Simulation summary

Compound, Space group, Case, Method, Remark, Result, experiment
Ta7Pt6, "R-3m, rhombohedral", -, MACE-MPA-0 (machine-learned potential), -, Hill shear modulus 80.83 GPa; Hill Young's modulus E_H 217.4 GPa; elastic stiffness constant C11 387.7 GPa; elastic stiffness constant C12 188.7 GPa; elastic stiffness constant C13 144.3 GPa; elastic stiffness constant C33 372.6 GPa, -
MgGaAlSe2TeS, "P1, triclinic", ordered P1 structure with 50% unlike-atom pairs, PBEsol, -, volume 25.7 Å3/atom, -
FeSbO4 (ferric antimonate), "I4_1/a, tetragonal", at 6 GPa, r²SCAN, -, net magnetization 0.83 Bohr magnetons per atom, -
Rh3Co2, Cmmm, -, r²SCAN, doubtful; without LO-TO splitting, maximum zone-center phonon frequency (no LO-TO splitting) 311 cm⁻¹, -
Sc2TiInO6, "R3, rhombohedral", at 6 GPa, LDA, doubtful: the smearing may have much effect on the result, net magnetization 0.07 Bohr magnetons per atom, -
C18H10S4, P-1, -, HSE06+D3(BJ), -, computed minimum vertical band gap 1.540 eV; hole eff. mass (directional harmonic avg.) 1.461 m_0, -
Ga2SSe2, Immm, -, PET-OMat-S (machine-learned potential), without LO-TO splitting, maximum zone-center phonon frequency (no LO-TO splitting) 221 cm⁻¹, -
fluorite-type silicon(IV) oxide, -, -, PBEsol, -, ΔE (vs. P1 phase) 1086 meV atom⁻¹, -
Ta4W3Ru, "C2/m, monoclinic", -, MS-B86bl, doubtful: it includes the strain energy of another functional's geometry, configurational energy (Pmmm ordering taken as zero) -0.779 meV atom⁻¹, -
Rb2AuCuSe2, "C2/m, monoclinic", -, PET-OMAD-S+D3(BJ) (machine-learned potential), -, lowest optical-branch frequency at the BZ center (negative for an imaginary mode) 24.72 cm⁻¹, -
InGa2Se4, "Pm, monoclinic", in the unit cell of InGa2S4, r²SCAN+D3(BJ), -, average DOS within approximately ±0.4 eV of the Fermi level 0.165 states/eV per atom, -
SrCu4Ge3, P4/mmm, on the lattice of SrAg4Ge3, r²SCAN, -, bulk modulus B_0 16 GPa, -
TiTa2Nb4, "C2/m, monoclinic", -, AM05, -, average DOS within approximately ±0.2 eV of the Fermi level 1.444 states/eV per atom, -
Zn2LaSi2, "P4/mmm, tetragonal", -, PET-OMAD-S (machine-learned potential), -, enthalpy of formation -0.42 eV per atom, -
V3W, "Immm, orthorhombic", -, r²SCAN-L, -, average DOS within approximately ±0.2 eV of the Fermi level 1.358 states/eV per atom; mean magnitude of the group velocity on the Fermi surface 3.452 10⁵ m/s, -
ordered Mg0.875Zn0.125, "P-6m2, hexagonal", +1% [1-100] uniaxial strain, SevenNet-0 (machine-learned potential), -, energy difference ΔE with respect to the unstrained lattice 0.160 meV atom⁻¹; tension-positive uniaxial stress 0.240 GPa, -
Pd2Ge3, "P6_3/mmc, hexagonal", -, rMS-RPBEl, -, average DOS within approximately ±0.2 eV of the Fermi level 0.332 states/eV per atom, -
NaAlSe2, "I-42d, tetragonal", -, PBEsol, -, volume 25.8 Å3/atom, NaAlSe2 (C2/c): volume = 24.88 Å³/atom (diffraction)
ordered ZrS1.5Se0.5, "Fmm2, orthorhombic", -, HSE06+D3(BJ), -, lowest optical-branch frequency at the BZ center (negative for an imaginary mode) 97.36 cm⁻¹, -
Co5Cu3, "R-3m, rhombohedral", +2.25% isotropic strain within the (0001) plane, EAM (force field), -, energy difference ΔE with respect to the unstrained lattice 10.33 meV atom⁻¹; mean in-plane stress (negative in compression) 5.924 GPa, -
BaSe2Mo2O11, Cmc21, -, PET-MAD-S 1.6 (machine-learned potential), -, volume 15.4 Å3/atom, -
Ba2SrMoO6, Fm-3m, -, PBEsol, -, lowest optical-branch frequency at the BZ center (negative for an imaginary mode) -152.0 cm⁻¹; average electronic part of the relative permittivity 4.788; mean long-wavelength refractive index 2.188; double refraction (n_e − n_o) 0.000, -
ε-Ag3Sn, -, +1% isotropic strain within the (100) plane, r²SCAN, -, unit-cell parameter a 4.767 Å; cell parameter along the b axis 6.105 Å; c lattice constant 5.223 Å; calculated density 9.664 g/cm³; mean nearest-neighbor separation 2.945 Å; min. Sn–1NN distance 2.959 Å, "Ag3Sn (Pmmn): a = 2.99, c = 4.81 Å (on the paper's own axes); unstrained Ag3Sn (Pmmn): density = 9.83 g/cm³ (aged filings)"
Ca4Zr3O10, "I4/mmm, tetragonal", -, PBEsol, -, enthalpy of formation -3.19 eV per atom, -